{"compound": "SrY₂Se₄", "space_group": "P2/m, no. 10", "method": "HSE06", "volume [Å³ per atom]": 30.3}
{"compound": "layered perovskite Sr₂TiO₄", "system": "sheared by +3% between the [110] and [001] axes", "method": "PET-OMat-S+D3(BJ) (machine-learned potential)", "energy relative to the unstrained cell [meV/atom]": 2.808, "shear stress [GPa]": 2.170}
{"compound": "TiRuAl5", "space_group": "P4/mmm", "system": "-3% biaxial strain in the (001) plane, other dimensions held", "method": "r2SCAN", "density of states within about 0.2 eV of the Fermi level [states/eV per atom]": 0.341, "energy relative to the unstrained cell [meV/atom]": 27.26, "mean in-plane stress, positive in tension [GPa]": -9.549}
{"compound": "Cr3Si-type V₃Pt", "system": "uniaxial strain ε = -1% along [111]", "method": "LDA", "density of states within about 0.2 eV of the Fermi level [states/eV per atom]": 1.463}
{"compound": "ordered NbRhAs₀.₇₅P₀.₂₅", "space_group": "Pm, no. 6", "method": "r2SCAN", "volume [Å³ per atom]": 15.1}
{"compound": "Ru2N", "space_group": "I41/amd", "method": "PBEsol", "energy of formation [eV per atom]": 0.41}
{"compound": "Ac₂HfN₂Se₂", "space_group": "I4/mmm, no. 139", "method": "mBEEF", "hole mass (harmonic mean over directions) [m_e]": 0.364, "median energy of the optical transitions [eV]": 6.028}
{"compound": "Lu₆P₃As₂Bi", "space_group": "C2/m, no. 12", "method": "PET-OMat-S (machine-learned potential)", "volume [Å³ per atom]": 23.3}
{"compound": "Li₂PdS₂", "space_group": "Cmc2₁, no. 36", "method": "vdW-DF-C09", "hole mass (harmonic mean over directions) [m_e]": 0.870}
{"compound": "TiAg", "space_group": "Fd-3m", "method": "r2SCAN", "density [g/cm³]": 7.275, "mean distance to the nearest neighbour [Å]": 2.929, "lattice constant a [Å]": 8.285}
{"compound": "C₄H₁₀Cl₂N₁₀Zn", "space_group": "C2/c, no. 15", "system": "(001) plane strained biaxially by +2.4%", "method": "HSE06+D3", "lattice constant a [Å]": 13.74, "lattice constant b [Å]": 9.961, "lattice constant c [Å]": 10.88, "density [g/cm³]": 1.803, "mean distance to the nearest neighbour [Å]": 1.248, "shortest distance from Cl to its first shell of neighbours [Å]": 2.277, "experimental value": "C4H10Cl2N10Zn (C2/c): a = 13.358, b = 9.694, c = 10.999 Å (single crystal, 120 K, single-crystal X-ray diffraction, on the paper's own axes)"}
{"compound": "CaCu2Sn2", "space_group": "I4/mmm", "method": "SevenNet-0 (machine-learned potential)", "energy of formation [eV per atom]": -0.28}
{"compound": "Au₂PbGa₂", "space_group": "P6₃/mmc, no. 194", "method": "r2SCAN", "bulk modulus [GPa]": 75}
{"compound": "MoTlCl₆", "space_group": "Fm-3m, no. 225", "method": "WC", "lowest optical phonon at the zone centre (negative if imaginary) [cm⁻¹]": -34.78}
{"compound": "Be₂Zn₅Se₂Te₅", "space_group": "R3m, no. 160", "method": "r2SCAN", "volume [Å³ per atom]": 25.3}
{"compound": "Pb₂MgSn₂S₅", "space_group": "R-3m, no. 166", "method": "LDA", "density of states within about 0.2 eV of the Fermi level [states/eV per atom]": 0.025}
{"compound": "Co₂Ir₆Ni", "space_group": "Fmmm, no. 69", "method": "PET-OMat-S (machine-learned potential)", "lowest optical phonon at the zone centre (negative if imaginary) [cm⁻¹]": 113.4}
{"compound": "YAlO2S", "space_group": "P4mm", "system": "-1.2% biaxial strain in the (001) plane", "method": "PBE0", "computed smallest direct gap [eV]": 5.451, "median energy of the optical transitions [eV]": 10.06}
{"compound": "Ca₃PBrCl₂", "space_group": "P4/mmm, no. 123", "method": "PET-MAD-S 1.6+D3(BJ) (machine-learned potential)", "volume [Å³ per atom]": 26.6}
{"compound": "CrPt2Cu", "space_group": "P4/mmm", "method": "HSE06", "computed band gap [eV]": 0.00}
{"compound": "Mg5HgS4Se2", "space_group": "P3m1", "system": "-3% biaxial strain in the (11-20) plane", "method": "HSE06", "volume [Å³ per atom]": 23.7}
{"compound": "ordered Ba₁.₅Sr₀.₅GeO₄", "space_group": "Amm2, no. 38", "system": "sheared by +4.5% between the [100] and [010] axes", "method": "HSE06", "computed smallest direct gap [eV]": 4.415, "energy relative to the unstrained cell [meV/atom]": 5.148, "shear stress [GPa]": 2.562}
{"compound": "ordered MgTe₀.₂Se₀.₈", "space_group": "Immm, no. 71", "method": "r2SCAN", "transverse speed of sound in a polycrystal [km/s]": 3.145, "elastic Debye temperature [K]": 372.1}
{"compound": "ZrSi₃O₈", "space_group": "Cmmm, no. 65", "method": "PBEsol", "density [g/cm³]": 4.638, "mean distance to the nearest neighbour [Å]": 1.815, "lattice constant a [Å]": 6.024, "lattice constant b [Å]": 6.300, "lattice constant c [Å]": 5.726, "mean distance from the Zr site to its 6 nearest neighbours [Å]": 2.036}